DFT results

crystal	space group	method	result	experiment
Ac2CdO4	Cmce	DFT-r2SCAN	crystallographic density Dx 8.80 g cm⁻³; cohesive energy of the solid 5.60 eV per atom	-
tin(II) oxide	Fm-3	DFT-r2SCAN	volume per atom 34 A^3/atom	SnO (P4/nmm): volume 17.46 Å³/atom (diffraction)